First-principles data

## As2 Os1 Se1 (space group Pnnm, no. 58)
DFT (r2SCAN) results
V/N: 18.6 Å^3/atom

## LaTe2 (space group C2/m)
DFT (r2SCAN) results
V/N: 36.5 Å^3/atom
lab value: LaTe2 (P4/nmm): volume = 31.74 Å³/atom (diffraction)